* rhombohedral Cu6Sn in R-3m, rhombohedral: SevenNet-0 (machine-learned potential) volume 13.4 Å³/atom
* CuAu-ordered AgInSe2: PET-OMat-S (machine-learned potential) volume 28.9 Å³/atom; vs measured: AgInSe2 (I-42d): volume = 27.00 Å³/atom (diffraction)
* tetragonal Fe5Co4Ni in P4/m, tetragonal: GGA-PBEsol volume 11.0 Å³/atom
* rhombohedral TlSiP in R3m, rhombohedral: optB88-vdW volume 25.7 Å³/atom
* monoclinic Lu6Te2S in C2/m, monoclinic: PET-MAD-S 1.6 (machine-learned potential) volume 27.3 Å³/atom
* monoclinic InAlBAs3 in Pm, monoclinic, Pm order with 67% unlike pairs: PET-MAD-S 1.6 (machine-learned potential) volume 21.2 Å³/atom
* cubic ReNi7 in Fm-3m, cubic: r²SCAN (remark: doubtful) volume 11.0 Å³/atom
* orthorhombic Ta3Rh5 in Cmmm, orthorhombic, +1.2% biaxial strain in the (010) plane: r²SCAN volume 15.4 Å³/atom
* trigonal TiRe2S4Se2 in P3m1, trigonal, at 2 GPa: rev-vdW-DF2 volume 19.0 Å³/atom
* tetragonal Mn2B in I4/mcm, tetragonal, +3% uniaxial strain along [100]: BEEF-vdW volume 8.9 Å³/atom; vs measured: unstrained Mn2B (I4/mcm): volume = 9.29 Å³/atom (diffraction)
* orthorhombic MgZr3Ir2NiIn2 in Amm2, orthorhombic: SevenNet-0 (machine-learned potential) (remark: doubtful: it relaxed to a cell whose proportions differ from the given one's by over 8%) volume 18.9 Å³/atom
* tetragonal La5Cd2Sn in I4/mcm, tetragonal, -1.2% biaxial strain in the (001) plane: r²SCAN volume 32.1 Å³/atom